DFT results

PET-MAD-S 1.6 (machine-learned potential) run on Nb2Sn2S5ClSe2 (Cm, #8), close pair (remark: doubtful: it includes the strain energy of another functional's geometry) finished: energy change ΔE on forming the pair from isolated defects = 0.404 eV
r2SCAN run on Li5Al4 (C2/m, #12) finished: density of states within about 0.4 eV of the Fermi energy = 0.145 states/eV per atom
PBE run on Hf3Sb (P6_3/mmc, #194), (0001)-oriented surface, 5.1 Å film finished: average distance from each atom to its closest neighbor = 3.003 Å, slab thickness d between the centres of the outermost atoms = 3.096 Å, minimum distance between any two atoms = 2.958 Å
PBE run on FeS (P4/nmm, #129), atomically thin sheet, 2 layers (remark: doubtful) finished: work function Φ = 4.8 eV
r2SCAN run on Sb2S3, atomically thin sheet finished: computed electronic band gap = 1.6 eV
PBEsol run on LaYNb2O8 (C2, #5) finished: V/N = 13 A^3/atom
PBE run on Hf2S (P6_3/mmc, #194), (10-10)-oriented surface, 11.7 Å film finished: surface energy σ = 2.0 J m⁻²
PBE+D3(BJ) run on SbSBr (Pnma, #62) finished: E_form = -0.6 eV per atom
vdW-DF-C09 run on P, O substituting for P in a sheet, under +0.8% of biaxial strain in its plane, 1 in 32 (remark: doubtful: it includes the strain energy of another functional's geometry) finished: substitution energy E_sub = -0.4 eV
BLYP run on KNi2Se2 (I4/mmm) finished: density of states within about 0.2 eV of the Fermi energy = 1.386 states/eV per atom
r2SCAN run on ordered KCl0.6Br0.4 (C2/m, #12), (100)-oriented surface, 13.3 Å film finished: surface energy σ = 0.4 J m⁻²
LDA (VWN) run on WSSe (P-3m1, #164), atomically thin sheet, 1 layer finished: computed electronic band gap = 1.8 eV; vs lab value: WSSe (P3m1): optical gap 1.89 eV (film, 1 layer, 4 K, reflectance contrast and photoluminescence)
AM05 run on L12 YAl3 (Pm-3m), Ca substituting for Y, 25% Ca finished: density of states within about 0.4 eV of the Fermi energy = 0.321 states/eV per atom
PBEsol run on ordered Mg0.6Zn0.4O (R-3m, #166), F_O center (site 3 of 3), 1 in 20 (remark: doubtful) finished: substitution energy E_sub = 1.2 eV
r²SCAN+D3(BJ) run on InGaAlAs3 (Imm2, #44), (010)-oriented surface, 10.4 Å film finished: electron affinity χ = 4.2 eV
MACE-MPA-0 (machine-learned potential) run on CoFe (Cmmm), (010) surface, 16.1 Å film finished: surface energy σ = 2.3 J m⁻²
PBE run on Li2MgAg4Zn (R-3m, #166), (10-10)-oriented surface, 3.9 Å film finished: surface energy σ = 0.8 J m⁻²
MACE-MPA-0 (machine-learned potential) run on W2MoTeO12 (P1) finished: Debye temperature from elastic constants = 494.5 K
PBE+D3(BJ) run on 3R-MoSe2 (R3m, #160), atomically thin sheet, 5 layers finished: energy of cleavage = 0.6 J m⁻²
PBEsol run on ZrSi4GeN8 (I-4, #82) (remark: doubtful: it includes the strain energy of another functional's geometry) finished: mixing energy relative to Si2GeN4 and ZrSi2N4 in the I-42d structure = 79.68 meV per atom
PBEsol run on RuCoCu2 (P3m1, #156), (11-20)-oriented surface, 5.1 Å film finished: surface energy σ = 2.5 J m⁻²
MACE-MPA-0 (machine-learned potential) run on CaCo2As2 (I4/mmm, #139), neutral V_Ca center, 25-atom cell, from the pure elements finished: formation enthalpy = 2.6 eV
MACE-MPA-0 (machine-learned potential) run on Mg2SnZn9O12 (P31m, #157) finished: E_form = -1.7 eV per atom
HSE06 run on ordered HgS0.5Se0.5 (Cm, #8), (010)-oriented surface, 10.6 Å film finished: computed smallest valence-to-conduction band gap at the same k-point = 1.469 eV
r²SCAN+rVV10 run on Pt3SSe5 (R3, #146), atomically thin sheet, 1 layer finished: computed electronic band gap = 1.6 eV
HSE06@PBE run on rutile MgF2 (P42/mnm) finished: computed smallest valence-to-conduction band gap at the same k-point = 9.106 eV; vs lab value: band gap 12.4 eV (reflectance)
PBE run on TiTaSi4 (F222, #22), vanadium replacing Ti, 1 in 6 finished: a-axis length = 4.795 Å, unit-cell parameter b = 8.326 Å, length of lattice vector c = 8.616 Å, ⟨d⟩ from the doped site to its 14 NNs = 2.833 Å, volumetric strain based on volume per atom = -0.683 %
PBEsol run on Ni3In2Sb2 (C2/m, #12), (001)-oriented surface, 5.0 Å film finished: surface energy σ = 0.7 J m⁻²
PBEsol run on ordered Ta0.5Nb0.5Co2 (F-43m, #216), neutral V_Ta center, 24-atom cell finished: density of states within about 0.4 eV of the Fermi energy = 1.399 states/eV per atom, max. atomic spin moment m_s = 0.004 Bohr magnetons
PBE run on MnP-type PtGe (Pnma) finished: E_form = -0.5 eV per atom; vs lab value: formation enthalpy -90.79 kJ/mol, or -0.4705 eV/atom (direct synthesis calorimetry)
r2SCAN run on TaWMo2 (Cmm2, #35), (010)-oriented surface, 6.8 Å film finished: computed electronic band gap = 0.0 eV
PBEsol run on hcp Ru, neutral V_Ru center, 36-atom cell finished: mean outward NN displacement Δr around the defect = -0.003 Å, largest displacement of a host atom = 0.024 Å